Calculated properties

In experiments on SnFe (P6/mmm), the band gap is 0 eV (metallic, no gap). r2SCAN+DMFT at 600 K, paramagnetic gives kagome SnFe in P6/mmm, #191 (double counting: following, bands: r2scan, kelvin: 600) a theoretical paramagnetic-phase band gap from dynamical mean-field theory of 0.0 eV, a largest long-lived local moment along one axis in paramagnetic DMFT of 1.66 μ_B and a largest DMFT instantaneous on-site magnetic moment (z component) of 2.28 μ_B.

PBEsol+DMFT at 600 K with a fixed double counting, paramagnetic predicts that ZrTi2Ga4 in I4/mmm has a theoretical paramagnetic-phase band gap from dynamical mean-field theory of 0.0 eV, a DFT+DMFT mass enhancement factor of 1.20, a Sommerfeld constant per formula unit calculated within DMFT of 14.3 mJ/(mol K²), an equal-time local moment from DMFT of 1.653 μ_B and a long-lived local magnetic moment (DMFT) of 0.23 μ_B.

r2SCAN+DMFT at 600 K, paramagnetic predicts that Cu5Ba10O17 in Immm, #71 (double counting: following, bands: r2scan, kelvin: 600) has a theoretical paramagnetic-phase band gap from dynamical mean-field theory of 0.0 eV, a DFT+DMFT mass enhancement factor of 1.23, a Sommerfeld constant per formula unit calculated within DMFT of 14.7 mJ/(mol K²), a long-lived local magnetic moment (DMFT) of 0.14 μ_B and an equal-time local moment from DMFT of 0.939 μ_B.

PBEsol+DMFT at 600 K with U = 3.5 eV, paramagnetic predicts that hausmannite (Mn3O4) (u: 3.5, double counting: following, bands: pbesol, kelvin: 600) has a theoretical paramagnetic-phase band gap from dynamical mean-field theory of 1.59 eV, a largest long-lived local moment along one axis in paramagnetic DMFT of 4.73 μ_B and a largest DMFT instantaneous on-site magnetic moment (z component) of 4.75 μ_B.

r2SCAN+DMFT at 600 K with a fixed double counting, paramagnetic gives CoFe14Si in Cmmm, #65 a theoretical paramagnetic-phase band gap from dynamical mean-field theory of 0.0 eV, a largest DMFT instantaneous on-site magnetic moment (z component) of 2.42 μ_B and a largest long-lived local moment along one axis in paramagnetic DMFT of 1.94 μ_B.

PBEsol+DMFT at 600 K with a fixed double counting, paramagnetic predicts that Fe3Ga3Si2 in P-1 has a theoretical paramagnetic-phase band gap from dynamical mean-field theory of 0.0 eV, a DFT+DMFT mass enhancement factor of 1.82, a Sommerfeld constant per formula unit calculated within DMFT of 29.4 mJ/(mol K²), a largest DMFT instantaneous on-site magnetic moment (z component) of 1.83 μ_B and a largest long-lived local moment along one axis in paramagnetic DMFT of 0.75 μ_B.

r2SCAN+DMFT at 600 K with a fixed double counting, paramagnetic predicts that AgCo2La2 in P4/mbm, #127 (double counting: fixed, bands: r2scan, kelvin: 600) has a theoretical paramagnetic-phase band gap from dynamical mean-field theory of 0.0 eV, a DFT+DMFT mass enhancement factor of 1.49 and a long-lived local magnetic moment (DMFT) of 0.40 μ_B.

When PtMn (P4/mmm) is measured, the band gap is 0 eV (metallic, no gap). r2SCAN+DMFT at 600 K with a fixed double counting, paramagnetic gives L10 PtMn (double counting: fixed, kelvin: 600) a theoretical paramagnetic-phase band gap from dynamical mean-field theory of 0.0 eV, a largest long-lived local moment along one axis in paramagnetic DMFT of 3.85 μ_B and a largest DMFT instantaneous on-site magnetic moment (z component) of 3.97 μ_B.

PBEsol+DMFT at 600 K with a fixed double counting, paramagnetic gives GaFe3Si2 in P212121, #19 (double counting: fixed, bands: pbesol, kelvin: 600) a theoretical paramagnetic-phase band gap from dynamical mean-field theory of 0.0 eV, a DFT+DMFT mass enhancement factor of 1.80, a Sommerfeld constant per formula unit calculated within DMFT of 35.8 mJ/(mol K²), a largest long-lived local moment along one axis in paramagnetic DMFT of 0.65 μ_B and a largest DMFT instantaneous on-site magnetic moment (z component) of 1.78 μ_B.

PBEsol+DMFT at 600 K with a fixed double counting, paramagnetic predicts that Ni3Fe7 in C2/m, #12 has a theoretical paramagnetic-phase band gap from dynamical mean-field theory of 0.0 eV, an equal-time local moment from DMFT of 2.575 μ_B and a long-lived local magnetic moment (DMFT) of 2.22 μ_B.

PBEsol+DMFT at 600 K with a fixed double counting, paramagnetic gives Zr3Ti2Si3 in P63/mcm a theoretical paramagnetic-phase band gap from dynamical mean-field theory of 0.0 eV, a DFT+DMFT mass enhancement factor of 1.15, a Sommerfeld constant per formula unit calculated within DMFT of 10.4 mJ/(mol K²), a largest DMFT instantaneous on-site magnetic moment (z component) of 1.63 μ_B and a largest long-lived local moment along one axis in paramagnetic DMFT of 0.20 μ_B.

r2SCAN+DMFT at 600 K, paramagnetic predicts that ZnTi2N MAX phase (double counting: following, bands: r2scan, kelvin: 600) has a theoretical paramagnetic-phase band gap from dynamical mean-field theory of 0.0 eV, a DFT+DMFT mass enhancement factor of 1.14, a Sommerfeld constant per formula unit calculated within DMFT of 4.4 mJ/(mol K²), a long-lived local magnetic moment (DMFT) of 0.06 μ_B and an equal-time local moment from DMFT of 1.543 μ_B.